| compound | symmetry | system | functional | volume [Å³/atom] | experiment |
|---|---|---|---|---|---|
| D023 MnPd3 | I4/mmm | +1% biaxial strain in the (100) plane | CHGNet 0.3.0 (machine-learned potential) | 15.2 | unstrained MnPd3 (I4/mmm): volume 14.83 Å³/atom (diffraction) |
| PbCd4Te5 | I4/mmm, no. 139 | - | r²SCAN | 29.5 | - |
| AgAl2S4 | P-42m | - | HISS | 21.9 | - |
| SeO2Cl2 | Fdd2, no. 43 | at 8 GPa | r2SCAN+D3(BJ) | 16.8 | - |
| CdZn3S2Se2 | Cmm2 | - | r²SCAN | 22.4 | - |
| SnSiO4 | Cmmm, no. 65 | - | LDA | 9.7 | - |
| SrAg2Sn2 | P4/nmm | - | r2SCAN+rVV10+SOC | 25.0 | SrAg2Sn2 (I4/mmm): volume 25.58 Å³/atom (diffraction) |
| V3Ni2GeSi4 | Amm2, no. 38 | - | GGA-PBEsol | 12.4 | - |
| Ni2SiO4 spinel | - | -1.5% uniaxial strain along [111] | r²SCAN | 9.2 | unstrained Ni2SiO4 (Fd-3m): volume 9.30 Å³/atom (296 K, diffraction) |
| GaBiS4 | Cmmm | - | TPSS | 23.5 | - |
| LiCa2AlSe4 | I-4, no. 82 | - | r²SCAN | 28.7 | - |
| Mg6SnSiNF | F-43m, no. 216 | -2.4% uniaxial strain along [111] | optB88-vdW | 16.8 | - |